Computed values

| Compound | Space group | Case | experiment | Theory | Calculated energy gap [eV] |
|---|---|---|---|---|---|
| Ca1 Na2 S1 Sn1 Te3 | Cm, #8 | +2% biaxial strain in the (100) plane | - | HSE06 hybrid DFT | 1.78 |
| Au1 Hf1 Nb1 Ti1 | P4mm, #99 | - | - | HSE06 hybrid DFT | 0.00 |
| MgGa2Se4 | Fd-3m | - | MgGa2Se4 (defect chalcopyrite-like, tetragonal, I-4): band gap = 2.96 eV (powder, 300 K, UV-Vis-NIR diffuse reflectance) | evGW0@r²SCAN | 1.69 |
| SnHfS2Se2 | C2 | - | - | HISS | 1.35 |
| Ba4 O1 P2 | Cmce, #64 | +0.5% biaxial strain in the (001) plane | - | HSE06 hybrid DFT | 1.61 |
| In2 Te5 | I4/m, #87 | - | - | HSE06 hybrid DFT | 1.68 |
| Al1 Sn2 Y1 | I4/mmm, #139 | - | - | HSE06 hybrid DFT | 0.00 |
| Cu4TiS4 | I-42m | - | - | r²SCAN+SOC | 1.58 |
| body-centered cubic Ba | - | +3% biaxial strain in the (001) plane | unstrained Ba (bcc, Im-3m): band gap = 0 eV (a metal, no gap) | HSEsol | 0.00 |
| LiCa2PSe | P4/mmm | -1.5% biaxial strain in the (001) plane | - | TASK | 2.95 |
| Li1 O1 | P42/mnm, #136 | at 5 GPa | Li1 O1 (P63/mmc) at ambient pressure: optical gap = 3.0 eV (powder, 295 K, UV/Vis diffuse reflectance) | HSE06 hybrid DFT | 5.60 |
| NbAl2Mn3 | P4/mmm | on the lattice of HfAl2Mn3 | - | HSE06 hybrid DFT | 0.00 |
| Ba5 P4 | Cmce, #64 | - | - | GLLB-SC | 2.30 |
| C1 Hf2 N2 Ti1 | Imm2, #44 | - | - | rMS-RPBEl | 0.00 |
| Hf10 Pb1 Si1 | C2/m, #12 | - | - | HSE06 hybrid DFT | 0.00 |
| Zr3Bi2 | R-3m | - | - | HSE06 hybrid DFT | 0.00 |